Calculated properties

formula  symmetry  system  theory  remark  calculated energy gap [eV]  measured
trigonal InSeI (indium selenoiodide)  P3m1  -  HSE06+D3  -  2.3  -
cubic NaRb2NF6  Fm-3m  -  evGW0@r2SCAN  -  6.1  -
Na2SnSeTe  P21/m  -  r2SCAN50  -  3.1  -
tetragonal InAuPd  I4mm  -  LDA  -  0.0  -
Mg2NiO4  Cmmm  on the lattice of Mg2PdO4  HSE06  -  2.6  -
monoclinic Ru2SiGe  P21  -  r2SCAN+SOC  doubtful: the gap is so narrow that the bands may be crossed or inverted  0.1  RuSi0.5Ge0.5 (alloy, P213): band gap 0.2 eV (electrical transport)
orthorhombic ZrPdCoSi2  F222  -  r2SCAN+rVV10  -  0.0  -
UMn2  Cmcm  -  HSE06  -  0.0  UMn2 (MgCu2 type, Fd-3m): band gap 0 eV (metallic, no gap)